DFT results

## TiAu6 (space group C2/m)
r²SCAN results
E_form: -0.21 eV atom⁻¹

## Fe32O35 (space group P1)
r2SCAN+U results
E_form: -1.46 eV atom⁻¹

## Y2Cu2O5 (space group Pnma)
r2SCAN+U results
E_form: -2.51 eV atom⁻¹
lab value: Y2Cu2O5 (Pna21): formation enthalpy = -2210 kJ/mol (powder, 298.15 K)

## MnNbP2O6 (space group P1)
r2SCAN+U+rVV10 results
E_form: -2.30 eV atom⁻¹

## Nb3MoMn8Sn4 (space group Pm-3m)
r²SCAN results
E_form: -0.06 eV atom⁻¹

## Zn2Ga2O5 (space group Cmc21)
r²SCAN results
E_form: -1.88 eV atom⁻¹

## Mg3VN2Se2 (space group P21)
r2SCAN+rVV10 results
E_form: -1.22 eV atom⁻¹

## MgNi5As4 (space group P21/m)
r2SCAN+rVV10 results
E_form: -0.30 eV atom⁻¹

## Y2Be2[B2O6(OH)](OH)3 (space group P21)
r2SCAN+rVV10 results
E_form: -2.61 eV atom⁻¹

## Sc2MnAlBi (space group P63/mmc)
r2SCAN+rVV10 results
E_form: -0.46 eV atom⁻¹

## FeCN3H6S2 (space group C2/c)
HSE06+D3 results
E_form: -0.40 eV atom⁻¹

## Ca3Ag4Si3 (space group P4/mmm)
r²SCAN results
E_form: -0.14 eV atom⁻¹

## cubic antiperovskite Mn3CuN
r²SCAN results
E_form: -0.32 eV atom⁻¹

## Mn2FeRuO6 (space group R-3)
r2SCAN+U results
E_form: -1.72 eV atom⁻¹

## Cu4Si3 (space group I-4m2)
r²SCAN results
E_form: 0.00 eV atom⁻¹

## TiTa2WReB4C3 (space group P3m1)
r²SCAN results
E_form: -0.56 eV atom⁻¹

## YIrC2 (space group Amm2)
r²SCAN results
E_form: -0.39 eV atom⁻¹

## Y4O5 (space group C2/m)
r²SCAN results
E_form: -3.53 eV atom⁻¹

## TiIrF5 (space group P-3m1)
r2SCAN+U results
E_form: -2.69 eV atom⁻¹

## Ge3MoN4 (space group P63)
r²SCAN results
E_form: 0.11 eV atom⁻¹

## ScGaAl2O6 (space group R3)
r²SCAN results
E_form: -3.09 eV atom⁻¹

## Y2NF3 (space group P42/mcm)
r²SCAN results
E_form: -3.57 eV atom⁻¹

## Hf6AlP2 (space group P-6)
r2SCAN+rVV10 results
E_form: -0.86 eV atom⁻¹

## ZrGaSi2 (space group Pmmn)
r²SCAN results
E_form: -0.44 eV atom⁻¹

## CoNi (space group Pmma)
r²SCAN results
E_form: -0.02 eV atom⁻¹

## MgPdV2O6 (space group P1)
r2SCAN+U results
E_form: -2.13 eV atom⁻¹

## Er(OH)Se (space group P213)
r2SCAN+rVV10 results
E_form: -2.21 eV atom⁻¹

## BiMoO4 (space group Cmc21)
r2SCAN+rVV10 results
E_form: -1.82 eV atom⁻¹

## AgAl3O5 (space group P-6m2)
r²SCAN results
E_form: -2.74 eV atom⁻¹

## BiInWSe5 (space group P3)
r2SCAN+rVV10 results
E_form: -0.53 eV atom⁻¹

## Si8C7ONH (space group P3m1)
r²SCAN results
E_form: -0.57 eV atom⁻¹

## Sb2SiS6 (space group C2/c)
r2SCAN+rVV10 results
E_form: -0.42 eV atom⁻¹